{"formula": "YCuP (yttrium copper phosphide)", "sg": "P-6m2, #187", "case": "(11-20) facet, film 11.7 angstroms in thickness", "xc": "HSE06", "remark": "doubtful: it includes the strain energy of another functional's geometry", "surface energy [J/m²]": 1.53}
{"formula": "ZrNb2CrC4 (zirconium niobium chromium carbide)", "sg": "R3m, #160", "xc": "PBEsol", "energy of formation [eV per atom]": -0.49}
{"formula": "Ti2TaRuAl4 intermetallic", "sg": "Pmm2, #25", "case": "point defect Sc_Ta, site fraction 1/4", "xc": "PBEsol", "density of states within about 0.4 eV of the Fermi level [states/eV per atom]": 0.700}
{"formula": "Cd3Hg3S4Se2", "sg": "P1", "xc": "PET-OMat-S (machine-learned potential)", "energy of formation [eV per atom]": -0.39}
{"formula": "ordered GaTe0.25Se0.75", "sg": "P63mc, #186", "xc": "SevenNet-l3i5+D3(BJ) (machine-learned potential)", "energy of formation [eV per atom]": -0.48}
{"formula": "V3Mo4 intermetallic", "sg": "R-3, #148", "case": "point defect Hf_Mo (next to 2 Mo and 6 V), site fraction 1/16", "xc": "r²SCAN", "substitution energy [eV]": 0.78}
{"formula": "ordered ScTa0.5Nb0.5O4", "sg": "Cm, #8", "xc": "SevenNet-l3i5+D3(BJ) (machine-learned potential)", "energy of formation [eV per atom]": -3.10}
{"formula": "B2PSb", "sg": "R3m, #160", "xc": "r²SCAN", "energy of formation [eV per atom]": 0.08}
{"formula": "In2VO5 (indium vanadium oxide)", "sg": "Cmcm, #63", "case": "(001) facet, film 15.4 angstroms in thickness", "xc": "r2SCAN+D3(BJ)-ATM", "ionization potential [eV]": 5.31}
{"formula": "Pd3Ge4", "sg": "R-3m", "xc": "MACE-MPA-0 (machine-learned potential)", "energy of formation [eV per atom]": -0.29}
{"formula": "Mg3La3AuIn2 intermetallic", "sg": "P-62m, #189", "case": "(10-10) facet, film 19.9 angstroms in thickness", "xc": "HSE03", "density of states within about 0.2 eV of the Fermi level [states/eV per atom]": 0.840}
{"formula": "Nb2VWC3", "sg": "R3m", "xc": "PET-MAD-S 1.6 (machine-learned potential)", "lowest optical phonon at the zone centre (negative if imaginary) [cm⁻¹]": 87.57}
{"formula": "Na3InP2 (sodium indium phosphide)", "sg": "P21/c, #14", "xc": "rSCAN", "calculated widest gap near the Fermi level [eV]": 1.139, "calculated gap between filled and empty levels [eV]": 1.139, "experiment": "band gap = 1.37 eV (powder, UV-Vis reflectance)"}
{"formula": "ordered AgGaTe1.5Se0.5", "sg": "Fmm2, #42", "xc": "r²SCAN", "energy of formation [eV per atom]": -0.35}
{"formula": "Ni7PtAl4 intermetallic", "sg": "Pm, #6", "xc": "PBEsol", "density of states within about 0.4 eV of the Fermi level [states/eV per atom]": 0.588, "energy of mixing from Ni2Al and Pt2Al in the Pnma structure [meV/atom]": -4.869}
{"formula": "MgV4O8", "sg": "Pm", "case": "neutral O vacancy (site 5 of 8), 26-atom cell, from the pure elements", "xc": "r²SCAN", "defect formation energy [eV]": 5.51}
{"formula": "Ca3Mg4Y2 intermetallic", "sg": "P-3m1, #164", "xc": "r2SCAN+SOC", "density of states within about 0.2 eV of the Fermi level [states/eV per atom]": 0.872}
{"formula": "MnCr3Co4Ge4 (manganese chromium cobalt germanide)", "sg": "C2/m, #12", "xc": "PBEsol", "density of states within about 0.4 eV of the Fermi level [states/eV per atom]": 0.952, "spin polarisation near the Fermi level [%]": 15.51, "largest spin moment on one atom [μB]": 2.517, "energy of mixing from MnCoGe and CrCoGe in the P63/mmc structure [meV/atom]": -1.019}
{"formula": "Sc5PS4", "sg": "Immm", "xc": "HSE06", "calculated band gap [eV]": 0.00}
{"formula": "MoMn2B4 (molybdenum manganese boride)", "sg": "Immm, #71", "case": "(100) facet, film 4.5 angstroms in thickness", "xc": "HSE06", "remark": "doubtful", "work function [eV]": 4.97}
{"formula": "Ba2SH2", "sg": "P-3m1, #164", "case": "point defect As_S, site fraction 1/6", "xc": "HSE06", "remark": "doubtful: the run may have ended in a false, metastable or unconverged electronic or spin state", "calculated widest gap near the Fermi level [eV]": 1.383, "calculated gap between filled and empty levels [eV]": 0.765}
{"formula": "Cd2Zn4S3Se3", "sg": "P3m1, #156", "case": "point defect Zn_i^{×}, supercell size: 48 atoms", "xc": "optB88-vdW", "largest spin moment on one atom [μB]": 0.000}
{"formula": "Ni6AlCu intermetallic", "sg": "C2/m, #12", "xc": "HISS", "density of states within about 0.4 eV of the Fermi level [states/eV per atom]": 0.211, "spin polarisation near the Fermi level [%]": -4.11, "largest spin moment on one atom [μB]": 0.937}
{"formula": "tetragonal SnO", "case": "point defect Lu_Sn, site fraction 1/16", "xc": "rVV10", "substitution energy [eV]": -2.71}